Within HISS+SOC, ordered Ga0.25Al0.75Sb0.25As0.75 (P3m1) is found to have a theoretical smallest valence-to-conduction band gap at the same k-point of 0.806 eV. Within PET-OMAD-S (machine-learned potential), TaSn (P213) is found to have a G_Hill of 29.11 GPa, a Young's modulus (Voigt–Reuss–Hill average) of 82.10 GPa, an elastic constant C11 of 250.7 GPa, an elastic constant C12 of 103.0 GPa, an elastic constant C44 of 13.77 GPa and a polycrystalline Poisson's ratio ν (Hill average) of 0.410. GeSb2Te4 (R3m) was studied in rVV10, where its formation enthalpy equals -0.10 eV per atom. In the lab, GeSb2Te4 (phase not stated) shows a formation enthalpy of -92 kJ/mol. YCdCu (I4mm) was studied in DFT-r2SCAN, where its ab-plane electron-phonon resistivity at room temperature equals 28.08 micro-ohm cm, its ρph(300 K) along c equals 40.04 micro-ohm cm, its λ equals 0.759 and its conduction-electron mean free path at room temperature equals 5.006 nm. Rb2Ca2SbBi (P4mm) (under uniaxial strain of +3% in the [100] direction) was studied in DFT (LDA), where its total energy per atom referenced to zero strain equals 3.431 meV/atom and its uniaxial stress (tension positive) equals 0.990 GPa. wakefieldite (YVO4) was studied in DFT-PBEsol, where its elastic constant C44 equals 45.87 GPa, its polycrystalline Poisson's ratio ν (Hill average) equals 0.337, its longitudinal sound velocity vl (polycrystalline) equals 6.927 km s⁻¹, its transverse elastic wave velocity in the polycrystal equals 3.438 km s⁻¹ and its θD from elastic constants equals 486.6 K. As measured, it has a C44 of 48.2 GPa (zircon, 300 K, ultrasonic). As measured, YVO4 (I41/amd) has a Poisson's ratio of 0.33 (single crystal, Nd-doped). Within PET-OMat-S (machine-learned potential), Mg2Bi3As (C2) is found to have a formation enthalpy of -0.07 eV per atom. Within HISS, Ta3Nb3As3Sb2P (C2) (pressure: 6 GPa) is found to have a mean atomic volume of 17.4 Å3/atom. CdP2 (Pna21) (under uniaxial strain of -1.5% in the [010] direction) was studied in r2SCAN+D3(BJ), where its total energy per atom referenced to zero strain equals 0.973 meV/atom and its uniaxial stress (tension positive) equals -0.890 GPa. TiSnSSe3 (P3m1) (pressure: 1.5 GPa) was studied in r2SCAN+rVV10, where its lattice constant a equals 3.647 Å, its cell length c equals 11.80 Å, its D_calc equals 5.323 g/cc, its average nearest-neighbor distance equals 2.579 Å and its mean Ti-site bond distance (CN = 6) equals 2.522 Å. Within DFT-r2SCAN, T′-La2CuO4 ((001)-plane biaxial strain: +2%) is found to have a lattice constant a of 4.071 Å, a cell length c of 12.47 Å, a D_calc of 6.515 g/cc, an average nearest-neighbor distance of 2.239 Å, a minimum first-shell distance around Cu of 2.036 Å and a distance from Cu to its farthest first-shell neighbor of 2.036 Å. When unstrained La2CuO4 (Cmce) is measured, the density is 7.03 g/cm³ (single crystal, annealed in N2). When unstrained La2CuO4 (K2NiF4 type, I4/mmm) is measured, a = 3.77, c = 13.25 Å. Within DFT-r2SCAN, Sr2PtSe (P4/mmm) (lattice fixed to that of Ba2PtSe) is found to have an average nearest-neighbor distance of 3.263 Å and a mean Sr-site bond distance (CN = 6) of 3.264 Å. GaAl2B2N5 (R3m) was studied in PET-MAD-S 1.6 (machine-learned potential), where its elastic constant C44 equals 122.7 GPa, its polycrystalline Poisson's ratio ν (Hill average) equals 0.277, its HV (empirical estimate) equals 19.26 GPa, its longitudinal sound velocity vl (polycrystalline) equals 10.07 km s⁻¹, its transverse elastic wave velocity in the polycrystal equals 5.596 km s⁻¹ and its θD from elastic constants equals 899.4 K. Within PET-MAD-S 1.6 (machine-learned potential), Mo3S3Se2Te (P3m1) (remark: doubtful: it includes the strain energy of another functional's geometry) is found to have a formation enthalpy of -0.53 eV per atom. Within DFT-PBEsol, CdSnSeO6 (P312) (remark: without LO-TO splitting) is found to have a highest phonon wavenumber at q = 0 (without LO–TO splitting) of 650 cm^-1. Within DFT-HSE06, In3Al3Sb2As4 (P3m1) is found to have a K0 of 60 GPa. HgScAu2Si2 (P-6m2) ((0001)-plane biaxial strain: +1.5%) was studied in DFT (LDA) (remark: doubtful), where its total energy per atom referenced to zero strain equals 4.290 meV/atom. Sr4Te3 (R-3m) (under uniaxial strain of -1% in the [11-20] direction) was studied in DFT-r2SCAN, where its total energy per atom referenced to zero strain equals 0.489 meV/atom and its uniaxial stress (tension positive) equals -0.385 GPa. Within DFT-PBEsol, ordered In0.8Ga0.2P0.6As0.4 (R3m) (under uniaxial strain of +1.5% in the [11-20] direction) is found to have a lowest zone-centre optic mode frequency (negative when imaginary) of 33.02 cm^-1. Within MACE-MPA-0 (machine-learned potential), ordered Ba0.25Sr0.75SnO3 (P4/mmm) is found to have a lowest zone-centre optic mode frequency (negative when imaginary) of 43.77 cm^-1. Within PET-OMat-S (machine-learned potential), ZnIn2SnP4 (I-42m) is found to have a lowest zone-centre optic mode frequency (negative when imaginary) of 72.20 cm^-1, a direction-averaged lattice contribution to the thermal conductivity at room temperature of 34.06 W m-1 K-1, a phonon thermal conductivity κph in the plane normal to c at room temperature of 34.14 W m-1 K-1, a c-axis component of the lattice thermal conductivity tensor at room temperature of 33.90 W m-1 K-1 and an average lattice thermal conductivity of the isotopically pure crystal at room temperature of 36.23 W m-1 K-1. Mg4GeSe5 (I4/m) was studied in WC, where its mean atomic volume equals 21.3 Å3/atom. ZrAs2O6F2 (P-3m1) (pressure: 6 GPa) was studied in rVV10 (remark: doubtful: two programs disagree under rVV10), where its lowest zone-centre optic mode frequency (negative when imaginary) equals 44.69 cm^-1. L12 Ni3Si (under uniaxial strain of +1% in the [110] direction) was studied in DFT-HSE06, where its theoretical band gap Eg equals 0.00 eV. Experiment gives unstrained Ni3Si (Pm-3m) a band gap of 0 eV (metallic, no gap).